Compound	Symmetry	System	Theory	Remark	Result	experimental value
AgO	P4_2/mmc	-	RPBE	-	DOS near EF (about ±0.2 eV) 0.437 states/eV per atom; average Fermi velocity 3.564 10⁵ m/s; Hill-averaged shear modulus GH 11.28 GPa; E_Hill 32.43 GPa; C11 111.2 GPa; C12 57.41 GPa	-
Cu2CdSnO4	P4mm	-	r2SCAN	-	DOS near EF (about ±0.2 eV) 0.282 states/eV per atom; spin polarisation of the electronic states near the Fermi level -18.07 %	-
Ti2FeS4	C2/m	+3% (001) biaxial strain, out-of-plane dimension fixed	LDA	doubtful: the average over energy may be far from the value at the Fermi level itself, and can even change the other way	DOS near EF (about ±0.2 eV) 0.591 states/eV per atom	-
Ta2GaAl	Cmmm	-	LDA	-	DOS near EF (about ±0.2 eV) 0.416 states/eV per atom; average Fermi velocity 5.465 10⁵ m/s	-
MoTaS3Se	P3m1	-	LAK	-	DOS near EF (about ±0.2 eV) 0.385 states/eV per atom	-
Fe2Si	P6_3/mmc	-	LDA	-	DOS near EF (about ±0.2 eV) 0.893 states/eV per atom; spin polarisation of the electronic states near the Fermi level -44.28 %; maximum spin magnetic moment on a single atom 2.235 Bohr magnetons	-
Fe3Ge	Pm-3m	-1.5% uniaxial strain along [110]	PBE	-	DOS near EF (about ±0.2 eV) 0.715 states/eV per atom; average Fermi velocity 2.451 10⁵ m/s; spin polarisation of the electronic states near the Fermi level -63.03 %; maximum spin magnetic moment on a single atom 2.155 Bohr magnetons	unstrained Fe3Ge (Pm-3m): ordered moment 2.2 μB (for Fe, magnetization and Mossbauer spectroscopy)
Zr3HfN4	Pm-3m	-	PBE	-	DOS near EF (about ±0.2 eV) 0.324 states/eV per atom	-
SbVSe4	P-6m2	+1% biaxial strain in the (0001) plane	PBE+D3(BJ)	-	DOS near EF (about ±0.2 eV) 0.448 states/eV per atom; spin polarisation of the electronic states near the Fermi level -15.77 %; maximum spin magnetic moment on a single atom 0.996 Bohr magnetons; ΔE vs. the undeformed cell 1.687 meV/atom; mean in-plane stress (negative in compression) 1.194 GPa	-
CoRu	P3m1	-	PBE	-	DOS near EF (about ±0.2 eV) 1.119 states/eV per atom; spin polarisation of the electronic states near the Fermi level -7.83 %; maximum spin magnetic moment on a single atom 1.471 Bohr magnetons; orientationally averaged unscreened plasma frequency 5.840 eV; Drude plasma frequency for light polarized in the basal plane 6.275 eV; Drude ħω_p (c-axis component) 4.855 eV	-
Bi2AlGa	P3m1	[0001] axis strained uniaxially by -2.4%	PBEsol	doubtful: the k-mesh, or the interpolation on it, may be too coarse	DOS near EF (about ±0.2 eV) 0.048 states/eV per atom	-
CoMnPr	Ima2	+2.4% (001) biaxial strain, out-of-plane dimension fixed	PBE	doubtful: the run may have ended in a false, metastable or unconverged electronic or spin state	DOS near EF (about ±0.2 eV) 2.507 states/eV per atom; spin polarisation of the electronic states near the Fermi level 21.13 %; maximum spin magnetic moment on a single atom 2.740 Bohr magnetons; ΔE vs. the undeformed cell 42.40 meV/atom; mean in-plane stress (negative in compression) 5.381 GPa	-
TiZrSi2	Pmn2_1	biaxially strained by -0.5% in the (001) plane	RPBE	-	DOS near EF (about ±0.2 eV) 0.297 states/eV per atom	-
ZrHfN	Cmmm	-	optB86b-vdW	-	DOS near EF (about ±0.2 eV) 0.466 states/eV per atom	-
Ag3Ni	Pmm2	-	PBE	-	DOS near EF (about ±0.2 eV) 0.619 states/eV per atom	-
Rh6PbGe	P-6m2	+2.4% biaxial strain in the (0001) plane	PBE	-	DOS near EF (about ±0.2 eV) 0.918 states/eV per atom; ΔE vs. the undeformed cell 15.20 meV/atom; mean in-plane stress (negative in compression) 6.155 GPa	-
Si2CGe	R3m	biaxially strained by -0.8% in the (0001) plane	PBEsol	-	DOS near EF (about ±0.2 eV) 0.221 states/eV per atom	-
AlMnSr2O6	P4/mmm	lattice parameters set to Sr2MnFeO6 values	revPBE	-	DOS near EF (about ±0.2 eV) 0.560 states/eV per atom; spin polarisation of the electronic states near the Fermi level 61.64 %; maximum spin magnetic moment on a single atom 1.970 Bohr magnetons	-
TiRuPb2O6	I4/m	lattice parameters set to Pb2RuSnO6 values	PBEsol	-	DOS near EF (about ±0.2 eV) 0.299 states/eV per atom; spin polarisation of the electronic states near the Fermi level -71.37 %; maximum spin magnetic moment on a single atom 1.342 Bohr magnetons	-
ZnSnTe2	P4/mmm	-	rSCAN	-	DOS near EF (about ±0.2 eV) 0.526 states/eV per atom; average Fermi velocity 7.491 10⁵ m/s	-
Ag7Pd	Pmm2	-	WC	-	DOS near EF (about ±0.2 eV) 0.292 states/eV per atom	-
PdHfSe4	P2/m	-	rev-vdW-DF2	-	DOS near EF (about ±0.2 eV) 0.275 states/eV per atom	-
PVSe4	P-6m2	-	LDA	-	DOS near EF (about ±0.2 eV) 0.473 states/eV per atom; spin polarisation of the electronic states near the Fermi level -11.34 %; maximum spin magnetic moment on a single atom 0.748 Bohr magnetons	-
NiPtGe2	Pmc2_1	+3.6% (001) biaxial strain, out-of-plane dimension fixed	SCAN	-	DOS near EF (about ±0.2 eV) 0.328 states/eV per atom	-
D03 Mg3La	-	-	r2SCAN	-	DOS near EF (about ±0.2 eV) 0.455 states/eV per atom; average Fermi velocity 6.092 10⁵ m/s	-
Hf6CN3	Pm	+1.5% (100) biaxial strain, out-of-plane dimension fixed	PBEsol	-	DOS near EF (about ±0.2 eV) 0.522 states/eV per atom; ΔE vs. the undeformed cell 9.906 meV/atom; mean in-plane stress (negative in compression) 7.548 GPa	-
rock-salt ScN	Fm-3m	on the lattice of HfN	PBEsol	-	DOS near EF (about ±0.2 eV) 0.026 states/eV per atom; Hill-averaged shear modulus GH 157.3 GPa; E_Hill 370.6 GPa; C11 382.4 GPa; C12 96.77 GPa; C44 167.7 GPa	-
Al2Ni5Pt	R-3m	-	PBE	doubtful	DOS near EF (about ±0.2 eV) 0.770 states/eV per atom	-
B1 TaC	-	-	SCAN	-	DOS near EF (about ±0.2 eV) 0.301 states/eV per atom; average Fermi velocity 10.06 10⁵ m/s	-
Ag3YB	Pm-3m	-	PBEsol	-	DOS near EF (about ±0.2 eV) 0.397 states/eV per atom; Hill-averaged shear modulus GH 33.78 GPa; E_Hill 92.21 GPa; C11 220.9 GPa; C12 60.18 GPa; C44 17.20 GPa	-
PtMo	P-6m2	biaxially strained by -3% in the (0001) plane	PBEsol	-	DOS near EF (about ±0.2 eV) 0.767 states/eV per atom; average Fermi velocity 5.859 10⁵ m/s; ΔE vs. the undeformed cell 50.85 meV/atom; mean in-plane stress (negative in compression) -18.73 GPa	-
AcH2	Fm-3m	[111] axis strained uniaxially by -0.75%	r2SCAN+rVV10	-	DOS near EF (about ±0.2 eV) 0.284 states/eV per atom; average Fermi velocity 6.018 10⁵ m/s; ΔE vs. the undeformed cell 0.372 meV/atom; axial stress under uniaxial loading (tensile positive) -0.858 GPa	-